Q: What does SCAN give for orthorhombic LaInO₃ in Pnma, orthorhombic?
A: The volume is 14.0 Å³ per atom.
Measurements on it find a volume of 13.97 Å³/atom (295 K, diffraction).